Simulation summary

When BiTe (Fm-3m) is calculated with GGA-PBEsol, the V/N is 32.5 Å^3/atom. Experimentally, BiTe (Fm-3m) has a volume of 33.85 Å³/atom (diffraction). We ran GGA-PBEsol on ordered Rb0.5Na2.5As (Immm) ((010) biaxial strain, ε = +1%) and found that its V/N is 31.8 Å^3/atom. We ran r²SCAN on SrPtSn2Ge (I4mm) and found that its ΔH_f is -0.66 eV atom⁻¹. When Al3Ti2Hf2 (P6/mmm) is calculated with SCAN+rVV10, the V/N is 17.3 Å^3/atom. We ran DFT-LDA on Pt2NbSSe5 (P3m1) and found that its V/N is 19.9 Å^3/atom. When SnFe2 (P-3m1) (ferromagnetic (11-20) planes stacked antiferromagnetically) is calculated with GGA-PBEsol, the crystallographic density D_x is 9.376 g/cc and the average nearest-neighbor distance is 2.526 angstrom. When NiPdTi2Si4 (Pm) (ε_[010] = -3.6%, uniaxial) is calculated with r²SCAN, the distance from Si to its farthest first-shell neighbor is 3.230 angstrom and the mean transverse strain ε_trans is 2.258 %. When ordered Ga0.375Al0.625N (P1) (50% unlike-species pairs, P1 ordering) is calculated with r2SCAN+D3(BJ) (remark: doubtful: it includes the strain energy of another functional's geometry), the relative energy taking the Pm atomic ordering with 50% unlike-species pairs as zero is -4.364 meV per atom. We ran AM05 on CsScCdCl6 (P312) and found that its calculated smallest direct gap is 3.610 eV. When Ca5B3O9F (Cm) is calculated with HSEsol, the lowest photon energy hν with α ≥ 10 μm⁻¹ is 7.750 eV, the reflectance at 589 nm is 5.991 %, the refractive index n (λ = 589 nm) is 1.648, the 589 nm extinction coefficient is 0.000, the refractive index n (λ = 193 nm) is 1.879 and the 193 nm extinction coefficient is 0.003. We ran r²SCAN on RuZrSi (P-62m) and found that its DOS within ~0.2 eV of E_F is 0.428 states/eV per atom. When CrSrO2 (P4/mmm) is calculated with PBEsol+SOC (remark: not the ground state), the DOS within ~0.2 eV of E_F is 0.735 states/eV per atom, the maximum local spin moment is 2.641 Bohr magnetons and the maximum absolute m_orb over all atomic sites is 0.042 Bohr magnetons. We ran PET-OMat-S (machine-learned potential) on CrCuTe2 (R-3m) and found that its G_H is 15.79 GPa, its VRH Young's modulus is 42.78 GPa, its elastic stiffness coefficient c11 is 62.44 GPa, its elastic stiffness coefficient c12 is 23.32 GPa, its elastic stiffness coefficient c13 is 38.77 GPa and its elastic stiffness coefficient c33 is 170.0 GPa. We ran PET-OMAD-S (machine-learned potential) on ZnAgSeH (R-3m) and found that its V/N is 16.0 Å^3/atom. We ran optB88-vdW on PtIr7 (Fmm2) and found that its DOS within ~0.2 eV of E_F is 1.280 states/eV per atom. When MnPtSn (F-43m) (on the lattice of UPtSn) is calculated with HSE, the DOS within ~0.2 eV of E_F is 0.484 states/eV per atom, the spin polarisation in the vicinity of the Fermi level is -15.18 % and the maximum local spin moment is 4.588 Bohr magnetons. In the lab, unstrained MnPtSn (cubic half-Heusler, F-43m) shows an ordered moment of 3.52 μB (for Mn, 2 K, powder neutron diffraction). We ran r2SCAN50 on SnNa2SeTe (P2_1/m) and found that its calculated smallest direct gap is 3.310 eV and its median optical transition energy is 5.740 eV. We ran r²SCAN on Al4NPAs2 (P3m1) (remark: doubtful: the gap is so narrow that the bands may be inverted) and found that its harmonic mean of the directional hole effective masses is 0.351 m_e. We ran GGA-PBEsol on Rb3AgH4 (Imm2) and found that its V/N is 21.4 Å^3/atom. We ran r²SCAN on W13Ta3 (Amm2) (under 10 GPa pressure) and found that its distance from Ta to its farthest first-shell neighbor is 2.769 angstrom and its volume change is -3.135 %. When AlFeGe (P4/nmm) is calculated with r²SCAN, the elastic stiffness coefficient c33 is 309.6 GPa, the elastic stiffness coefficient c44 is 73.55 GPa, the Poisson's ratio (Hill) is 0.246, the polycrystalline longitudinal sound velocity is 6.568 km s⁻¹, the shear sound speed (polycrystalline) is 3.813 km s⁻¹ and the elastic-constant Debye temperature T_D is 521.6 K. We ran GAM on Hf2ZrSiO8 (P-42m) and found that its ΔH_f is -2.84 eV atom⁻¹. We ran GGA-PBEsol on SnCa2Te3 (P-3m1) and found that its V/N is 31.5 Å^3/atom. When CaLi4P2 (R-3m) is calculated with PET-MAD-S 1.6 (machine-learned potential), the elastic stiffness coefficient c44 is 31.39 GPa, the Poisson's ratio (Hill) is 0.155, the polycrystalline longitudinal sound velocity is 7.315 km s⁻¹, the shear sound speed (polycrystalline) is 4.676 km s⁻¹ and the elastic-constant Debye temperature T_D is 599.2 K. When Lu2Si2O7 (C2/m) (at 3 GPa) is calculated with r2SCAN+D3(BJ)-ATM, the calculated electronic band gap is 5.37 eV. Measurements on Lu2Si2O7 (C2/m) at ambient pressure find an optical gap of 7.15 eV (10 K, exciton peak in synchrotron VUV luminescence excitation). We ran SevenNet-0 (machine-learned potential) on Au5AgCo (R3m) and found that its lowest zone-center optical phonon frequency (negative if imaginary) is 17.75 1/cm. When LaP2 (Fm-3m) is calculated with r2SCAN-L, the V/N is 26.6 Å^3/atom. Experiment gives LaP2 (Cc) a volume of 22.77 Å³/atom (diffraction). When Y2Ru3Cu (R-3m) (+1.2% biaxial strain in the (0001) plane) is calculated with r²SCAN, the V/N is 17.6 Å^3/atom. When A15 CoV3 (ε_[110] = +3%, uniaxial) is calculated with HSE, the strain-induced change in total energy is 9.684 meV per atom and the applied uniaxial stress (σ > 0 for tension) is 8.599 GPa. We ran r2SCAN+rVV10 on PtTi3S4Te4 (P2/m) (cell parameters taken from Hf3PtS4Te4) (remark: doubtful: the result may have an error that comes from the set-up or the analysis) and found that its average distance from the Ti site to its first coordination shell is 2.605 angstrom. We ran WC on InHBr2 (I4/mcm) and found that its bulk modulus is 19 GPa. We ran SevenNet-l3i5 (machine-learned potential) on Co2WNb3Ge3 (Amm2) and found that its bulk modulus is 198 GPa.